{"compound": "trigonal TiMoSeTe₃", "space_group": "P3m1, no. 156", "system": "Mo_Ti⁰ center, 24-atom cell", "method": "rev-vdW-DF2", "total spin magnetic moment of the cell [μB]": 1.985, "largest local spin magnetic moment μ_spin [μB]": 0.822}
{"compound": "B2 TiOs", "space_group": "Pm-3m, no. 221", "system": "Va_Os⁰ center, 32-atom cell", "method": "DFT-PBE", "density of states N(E) averaged over approximately EF ± 0.4 eV [states/eV per atom]": 0.298}
{"compound": "monoclinic InGaS₃(010)", "space_group": "Cm, no. 8", "system": "3.8 Å film", "method": "PBE+D3(BJ)", "remark": "doubtful: it includes the strain energy of another functional's geometry", "γ_surf [J/m^2]": 0.5}
{"compound": "diamond cubic Sn", "system": "P_Sn center, 1 in 32", "method": "DFT-PBEsol", "remark": "doubtful", "substitution energy E_sub [eV]": 0.5}
{"compound": "monoclinic GeSi₂(100)", "space_group": "C2/m, no. 12", "system": "11.7 Å film, hydrogen-capped", "method": "DFT (LDA)", "E_vac − E_VBM [eV]": 4.7}
{"compound": "Ge2SSe", "space_group": "P21/m", "system": "sheet, 3 layers", "method": "WC", "E_vac − E_VBM [eV]": 4.7, "experimental value": "Ge2SSe (alloy, Pnma): ionisation energy = 5.6 eV (XPS)"}
{"compound": "monoclinic GeSi₁₅", "space_group": "Cm, no. 8", "system": "Va_Si⁰ center (site 14 of 15), 48-atom cell", "method": "hybrid DFT (HSE06)", "remark": "doubtful", "total spin magnetic moment of the cell [μB]": 2}
{"compound": "trigonal ScIn₂Al₃N₆", "space_group": "P3m1, no. 156", "method": "MACE-MPA-0 (machine-learned potential)", "C11 [GPa]": 241.4, "C12 [GPa]": 112.3, "C13 [GPa]": 99.05, "C33 [GPa]": 267.9, "C44 [GPa]": -81.68, "highest phonon frequency at q = 0 for the cell used in the calculation [1/cm]": 749.7}
{"compound": "MgZnO2", "space_group": "P3m1", "system": "(11-20) surface, 4.9 Å film", "method": "HSE06@PBE", "computed minimum direct band gap [eV]": 3.987, "experimental value": "MgZnO2 (alloy, P63mc): band gap = 4.5 eV (film)"}
{"compound": "dolomite-type MgB₂SnO₆", "system": "Si_B center, 25% Si", "method": "DFT-PBEsol", "remark": "doubtful", "total spin magnetic moment of the cell [μB]": 0.440, "largest local spin magnetic moment μ_spin [μB]": 0.157}
{"compound": "TaGa2Al", "space_group": "I-4m2", "system": "(100) surface, 5.7 Å film", "method": "DFT-PBEsol", "density of states N(E) averaged over approximately EF ± 0.2 eV [states/eV per atom]": 0.724}
{"compound": "GeSi4", "space_group": "Cm", "system": "Ga substituting for Ge (site 1 of 2), 25% Ga", "method": "DFT-PBE", "computed maximum bandgap in the neighbourhood of the Fermi energy [eV]": 0.348, "computed energy gap between occupied and unoccupied states [eV]": 0.000, "experimental value": "Si0.8Ge0.2 (alloy, amorphous): optical gap = 1.62 eV (film, hydrogenated (a-Si1-xGex:H), glow discharge)"}
{"compound": "hexagonal Zr₃W₂Si₃", "space_group": "P6₃/mcm, no. 193", "system": "W_Zr⁰ center, 32-atom cell, from the pure elements", "method": "DFT-PBEsol", "defect formation enthalpy ΔHf [eV]": 1.9}
{"compound": "hexagonal Mo₃TlTe₃(10-10)", "space_group": "P6₃/m, no. 176", "system": "8.4 Å film", "method": "DFT (LDA)", "remark": "doubtful: it includes the strain energy of another functional's geometry", "γ_surf [J/m^2]": 0.2}
{"compound": "HfWC", "space_group": "P3m1", "system": "(11-20) surface, 7.7 Å film", "method": "DFT-PBEsol", "density of states N(E) averaged over approximately EF ± 0.2 eV [states/eV per atom]": 0.698}
{"compound": "trigonal Hg₂SSe(11-20)", "space_group": "P3m1, no. 156", "system": "8.7 Å film", "method": "DFT (LDA)", "conduction band minimum below the vacuum level [eV]": 5.1}
{"compound": "rhombohedral GeSb₂SeTe₃", "space_group": "R3m, no. 160", "system": "nanosheet, 1 layer", "method": "rev-vdW-DF2", "remark": "doubtful: the k-points may have missed a band edge, or a crossing of bands", "conduction band minimum below the vacuum level [eV]": 4.1}
{"compound": "trigonal Ir₃NiPt₂Cu₃", "space_group": "P31m, no. 157", "method": "DFT-PBEsol", "remark": "doubtful: it includes the strain energy of another functional's geometry", "mixing energy relative to IrNiCu and IrPtCu in the P3m1 structure [meV/atom]": -12.27}
{"compound": "trigonal Ge₇Si", "space_group": "P3m1, no. 156", "system": "Bi_Si center, 1 in 4", "method": "DFT (r2SCAN)", "cell parameter a [Å]": 4.038, "lattice parameter c [Å]": 13.14, "mean dopant-site bond length (CN = 4) [Å]": 2.704, "relative change in mean atomic volume [%]": 3.502}
{"compound": "karrooite (MgTi₂O₅)", "space_group": "Cmcm, no. 63", "system": "(001) facet, 15.2 Å film", "method": "AM05", "remark": "doubtful: it includes the strain energy of another functional's geometry", "γ_surf [J/m^2]": 1.2}
{"compound": "Nb2WMo2", "space_group": "Fmm2", "system": "(010) surface, 9.1 Å film", "method": "DFT-PBE", "γ_surf [J/m^2]": 2.6}
{"compound": "monoclinic GaAlPAs", "space_group": "Cm, no. 8", "method": "DFT-PBEsol", "average volume per atom [Å³ per atom]": 22}
{"compound": "RbKH2", "space_group": "R-3m", "system": "(11-20) surface, 8.3 Å film", "method": "DFT-PBE", "γ_surf [J/m^2]": 0.3}
{"compound": "monoclinic Na₃HF₂(100)", "space_group": "C2/m, no. 12", "system": "10.0 Å film", "method": "DFT-PBEsol", "E_vac − E_VBM [eV]": 4.5}
{"compound": "orthorhombic YInAsBr₃", "space_group": "Pmmm, no. 47", "method": "WC", "average volume per atom [Å³ per atom]": 30}
{"compound": "monoclinic Sb₄SSe₃Te₂", "space_group": "Cm, no. 8", "system": "nanosheet, 1 layer", "method": "DFT (LDA)", "remark": "doubtful", "E_vac − E_VBM [eV]": 5.7}
{"compound": "trigonal Ge₂As₂Te₅", "space_group": "P-3m1, no. 164", "system": "In_Ge center, 1 in 8", "method": "rev-vdW-DF2", "cell parameter a [Å]": 4.159, "lattice parameter c [Å]": 16.62, "mean dopant-site bond length (CN = 6) [Å]": 3.043, "relative change in mean atomic volume [%]": 0.155}
{"compound": "Sr2HfRuO6", "space_group": "I4/m", "system": "Pb substituting for Sr, 1 in 6", "method": "SevenNet-0 (machine-learned potential)", "substitution energy E_sub [eV]": 4.1}
{"compound": "Hf3ZrNb4N8", "space_group": "P-6m2", "method": "WC", "density of states N(E) averaged over approximately EF ± 0.4 eV [states/eV per atom]": 0.361}
{"compound": "B2O3", "space_group": "R-3c", "system": "sheet, 2 layers", "method": "r2SCAN+rVV10", "energy of cleavage [J/m^2]": 0.3}
{"compound": "NbFeB", "space_group": "P31m", "system": "neutral B vacancy (6-fold site), 27-atom cell, from the pure elements", "method": "DFT-PBEsol", "defect formation enthalpy ΔHf [eV]": 2.0}
{"compound": "CrAs", "system": "(010) surface slab, about 7 Å thick, with Sb for the outermost As", "method": "DFT (LDA)", "total magnetic moment per atom [μB per atom]": 1.3}